DFT results

- ordered In0.5Ga0.5N [#115]: PBE+D4 (remark: without LO-TO splitting) highest optical phonon frequency at Γ 612 cm-1
- MgAg2In [#225], cell parameters taken from MgAg2Cd: DFT (r2SCAN) electronic DOS in a window of about ±0.2 eV centered on the Fermi energy 0.194 states/eV per atom, average electron speed at the Fermi level 14.70 10⁵ m/s
- ZrVN2 [#187]: PET-OMat-S (machine-learned potential) enthalpy of formation -1.3 eV atom⁻¹
- Mg2Co3Cu3C2 [#115]: DFT (PBEsol) electronic DOS in a window of about ±0.2 eV centered on the Fermi energy 0.599 states/eV per atom
- Mo2CoS4 [#12], biaxial ε∥ = +0.5%, (001) plane: GFN1-xTB (tight binding) electronic DOS in a window of about ±0.2 eV centered on the Fermi energy 0.782 states/eV per atom, strain energy per atom 0.626 meV/atom, average in-plane stress (σxx + σyy)/2 (tensile > 0) 0.650 GPa
- In7P5As2 [#44], 43% unlike-species pairs, Imm2 ordering: DFT (PBEsol) total energy with respect to the Imm2 configuration with 29% unlike-atom pairs 0.220 meV/atom
- ordered In0.75Ga0.25Te0.5Se0.5 [#156], +2% strain applied along the [1-100] axis: r2SCAN+D3(BJ) CBM effective mass 0.10 mₑ
- B2PN, ultrathin sheet, ε_biax = -1.5% in plane: GFN1-xTB (tight binding) strain energy per atom 13.57 meV/atom, mean in-plane stress (σxx + σyy)/2 (negative in compression) -4.186 N/m
- CdPbPCl [#156]: rev-vdW-DF2 atomic volume 25 Å³/atom
- LuIn2Bi2As [#187], at 1 GPa: DFT-LDA atomic volume 34 Å³/atom
- ordered NbW0.5Mo0.5S4 [#156]: PBE+D3(BJ) (remark: doubtful) electronic DOS in a window of about ±0.4 eV centered on the Fermi energy 0.350 states/eV per atom
- GeSi7 [I-42m]: DFT (PBE) elastic stiffness constant C13 54.14 GPa, elastic stiffness constant C33 147.6 GPa, elastic stiffness constant C44 73.08 GPa, ν (Hill average) 0.211, empirically estimated Vickers hardness 9.227 GPa, aggregate compressional wave velocity VP 7.877 km/s
- Tl3As5O9 [#157]: SevenNet-l3i5 (machine-learned potential) bulk modulus K 4 GPa
- Al3AsSb2 [P3m1], +1.5% shear strain between [0001] and [1-100]: PET-MAD-S 1.6+D3(BJ) (machine-learned potential) strain energy per atom 0.444 meV/atom, shear stress 0.390 GPa
- CoNiC2 [#123]: DFT (PBEsol) computed band gap 0.0 eV
- Si2CGe [#156], -0.75% strain applied along the [0001] axis: CHGNet 0.3.0 (machine-learned potential) (remark: doubtful: it relaxed to a cell whose proportions differ from the given one's by over 8%) atomic volume 15 Å³/atom
- La4N2S3 [#58]: DFT (PBE) hole eff. mass (directional harmonic avg.) 1.268 mₑ
- Li2VP2O8 [#9]: PBE+U highest spin moment of any atom 1.040 Bohr magnetons
- HfW2N3 [#164]: DFT (PBE) electronic DOS in a window of about ±0.2 eV centered on the Fermi energy 0.405 states/eV per atom
- Ta2NbN3 [P-6m2]: DFT (PBEsol) electronic DOS in a window of about ±0.4 eV centered on the Fermi energy 0.267 states/eV per atom
- ordered InP0.8As0.2 [#8]: AM05 enthalpy of formation -0.2 eV atom⁻¹
- ordered Si0.5Ge0.125Sn0.375 [#3], sheared by +0.75% between the [001] and [010] axes: TPSS electronic DOS in a window of about ±0.2 eV centered on the Fermi energy 0.029 states/eV per atom, strain energy per atom 0.207 meV/atom, shear stress 0.343 GPa
- Sr4N2O [#139]: revPBE computed band gap 0.0 eV
- cadmium dichloride (CdCl2) [#166]: GW (G0W0 from PBE) computed band gap 5.4 eV [lab value: band gap 6.4 eV (single crystal, near-normal-incidence reflectance)]
- InBAl2P4 [#6]: DFT-LDA d_avg (P site to first-shell neighbours) 2.248 Å
- Al4Ga3As7 [#160]: DFT (PBE) hole eff. mass (directional harmonic avg.) 0.150 mₑ
- YLuAl2O6 [#121]: HSE06@PBE computed minimum vertical band gap 5.693 eV
- KAlNb2O6 [#123]: DFT (PBE) enthalpy of formation -2.2 eV atom⁻¹
- ordered AlP0.5As0.5 [#160], -0.5% strain applied along the [1-100] axis: PET-OMat-S (machine-learned potential) strain energy per atom 0.203 meV/atom, tension-positive uniaxial stress -0.578 GPa
- rubidium fluorosulfite (RbSO2F) [#11], biaxial ε∥ = +1%, (001) plane: mBJ computed band gap 5.9 eV
- SiIn [I-4m2]: r2SCAN+D3(BJ) computed band gap 0.0 eV
- Au2Al [#194]: DFT (PBEsol) enthalpy of formation -0.3 eV atom⁻¹ [lab value: Au2Al (γ): formation enthalpy -104.7 kJ/mol, or -0.3617 eV/atom]